Within GGA-PBE, Ni3Al2 (#123) (+0.75% biaxial strain in the (001) plane) is found to have a calculated bandgap energy of 0.00 eV.
Within PBE0@PBE, ordered GaP0.5As0.5 (#8) (+2.4% biaxial strain in the (010) plane) is found to have a calculated bandgap energy of 1.36 eV. As measured, unstrained GaP0.5As0.5 (alloy, F-43m) has a band gap of 2.0 eV (300 K).
Within r2SCAN+D4, Na2ClI (R-3m) is found to have a calculated bandgap energy of 4.01 eV.
2H-SiC was studied in HSE, where its calculated bandgap energy equals 3.19 eV. In experiments on it, the band gap is 3.3 eV (2H, indirect).
Within GW (G₀W₀@PBE), ScN (#194) (at 10 GPa) is found to have a calculated bandgap energy of 1.51 eV. In the lab, ScN (Fm-3m) at ambient pressure shows a band gap of 0.9 eV.
Within WC, BaPbTi2O6 (#123) is found to have a calculated bandgap energy of 1.88 eV.
β-tridymite SiO2 (#194) (at 4 GPa) was studied in LDA, where its calculated bandgap energy equals 5.41 eV. Experiment gives SiO2 (amorphous, fused silica) at ambient pressure a band gap of 9.0 eV (298 K).
Ca2NBr (R-3m) was studied in HSE06@PBE, where its calculated bandgap energy equals 3.75 eV.
Within r²SCAN, Ta3Si (P42/n) (+0.8% uniaxial strain along [001]) is found to have a calculated bandgap energy of 0.00 eV. Experimentally, unstrained Ta3Si (A15, Pm-3n) has a band gap of 0 eV (a metal, no gap).
Within PW91, Zr4CAs4 (#139) (+4.5% biaxial strain in the (001) plane) is found to have a calculated bandgap energy of 0.00 eV.
Within HSE06@PBE, BiSbO4 (#65) (+2.4% uniaxial strain along [010]) is found to have a calculated bandgap energy of 1.96 eV.
Al3B3N4P2 (#156) was studied in PBE+D3(BJ), where its calculated bandgap energy equals 0.00 eV.